Simulation summary

- fluorite-type CoSi₂: DFT (PBEsol) near-Fermi-level density of states (DOS, window half-width ≈ 0.2 eV) 0.338 states/eV per atom, mean magnitude of the group velocity on the Fermi surface 7.565 10⁵ m/s
- ordered Hf₀.₅Ti₁.₅N(010) surface in Amm2, 6.9 Å film: rev-vdW-DF2 workfunction 3.66 eV
- Ga2NAs in R3m: DFT (PBE) average volume per atom 17.4 A^3/atom
- As₂Fe₂LiZn in P4mm: DFT (PBE) lattice parameter a 3.882 Å, length of lattice vector c 5.719 Å
- open-framework Si (Si24), substitutional Sb (SbSi) (site 1 of 3), 1 in 36: rSCAN computed widest band gap in the vicinity of the Fermi level 0.588 eV, computed occupied-unoccupied gap 0.000 eV; vs measured: undoped Si (Cmcm): band gap 1.29 eV (powder, optical absorption edge)
- ordered SnTe₀.₇₅S₀.₇₅Se₀.₅, 2D sheet: DFT-LDA (remark: doubtful) workfunction 5.25 eV
- Sb₂Th in P4/nmm: r2SCAN meta-GGA average volume per atom 29.8 A^3/atom; vs measured: volume 28.97 Å³/atom (diffraction)
- cubic BaO₃Sn, Ca replacing Ba (CaBa), 1 in 8: DFT (PBEsol) lattice parameter a 4.123 Å, average distance from the dopant site to its 12 nearest neighbors 2.879 Å, ΔV/V (per-atom volumes) -0.861 %
- AuNaO₂(100) surface in C2/m, 6.0 Å film: DFT-LDA electron affinity χ 5.02 eV
- Ta2O5 in Pmmn, (010) surface, 19.5 Å film: DFT (PBEsol) average nearest-neighbor distance 1.929 Å, film thickness t from the outermost nuclear positions 17.50 Å, shortest interatomic distance 1.879 Å
- FeRh, (110)-oriented film, about 10 Å thick, with Zr for the outermost Fe: DFT (PBEsol) net magnetic moment μ 1.15 μB per atom
- CoCuSi4 in R-3m, neutral Cu vacancy, 24-atom cell, from the pure elements: PET-OMat-S (machine-learned potential) E_f 0.69 eV
- CoFeNi in C2/m: MEAM (force field) B_0 200 GPa; vs measured: CoFeNi (alloy, Fm-3m): bulk modulus 177 GPa (from single-crystal sound velocities)
- ordered Mg₀.₅Zn₀.₅O in P3m1, neutral O self-interstitial (Oᵢ), 36-atom cell, from the pure elements: MACE-MPA-0 (machine-learned potential) E_f 1.26 eV
- ordered Si₀.₅Ge₂.₅N₄ in Pm: DFT (PBEsol) E_form -0.32 eV per atom
- MoS₂Se₂Ta in P3m1, Sb replacing Ta (SbTa), 1 in 4: PBE+D3(BJ) lattice parameter a 3.328 Å, length of lattice vector c 12.40 Å, average distance from the dopant site to its 6 nearest neighbors 2.680 Å, ΔV/V (per-atom volumes) 2.683 %
- IrCu in R-3m, (11-20) surface, 8.0 Å film: r²SCAN+rVV10 near-Fermi-level density of states (DOS, window half-width ≈ 0.2 eV) 1.146 states/eV per atom
- CNb(110) surface in F4̄3m, 5.1 Å film: DFT (PBE) near-Fermi-level density of states (DOS, window half-width ≈ 0.2 eV) 0.560 states/eV per atom
- AsGaIn₂Sb₂ in P3m1, Te replacing Sb (TeSb) (next to 1 Ga and 3 In), 1 in 8: MACE-MPA-0 (machine-learned potential) ΔE_sub -0.26 eV
- AlInO₃(101̄0) surface in P6₃/mmc, 5.7 Å film: DFT (PBE) electron affinity χ 4.56 eV
- HfS₆TaZr, neutral vacant S site (VS) (next to 1 Hf and 2 Ta) in a sheet, 27-atom cell: DFT (PBE) (remark: doubtful) near-Fermi-level density of states (DOS, window half-width ≈ 0.4 eV) 0.332 states/eV per atom
- antifluorite Li₂O(111) surface, 8.0 Å film: DFT (PBE) specific surface energy 0.53 J/m²
- Cd4ZnSe3S2 in Cm: PW91 electron band mass 0.08 m_e
- wurtzite-derived N₂SiZn(100) surface, 7.9 Å film: DFT (PBE) ionization energy 5.55 eV
- ordered Mg₀.₅Cd₀.₅S₀.₅Se₀.₅(112̄0) surface in P3m1, 8.3 Å film: DFT (PBEsol) ionization energy 6.27 eV
- Al₃Ga₂InSb₆(100) surface in C2, 6.7 Å film: DFT-LDA electron affinity χ 4.73 eV
- Cd₃SSe₂(001) surface in Immm, 5.9 Å film: r2SCAN meta-GGA workfunction 5.08 eV
- rock-salt CTa(110) surface in Fm3̄m, 12.6 Å film: DFT-LDA workfunction 4.09 eV; vs measured: CTa (Fm-3m): work function 3.7 eV (approximate, in vacuum)
- AlB₃N₄, 2D sheet: DFT-LDA average nearest-neighbor distance 1.488 Å, distance between the outermost atomic planes 0.000 Å, lattice parameter a 5.313 Å, average distance from B to its 3 nearest neighbors 1.482 Å, average distance from Al to its 3 nearest neighbors 1.698 Å
- rh-In₂O₃: HSE06@PBE computed E_g (direct) 2.918 eV; vs measured: In2O3 (Ia-3): optical gap 3.7 eV
- 2H-S₂Ta: PBE+D3(BJ) lattice parameter a 3.300 Å, length of lattice vector c 11.74 Å; vs measured: a = 3.315, c = 12.1 Å (2s)
- HfZrSi2O8 in I-4m2: SevenNet-0 (machine-learned potential) average volume per atom 11.2 A^3/atom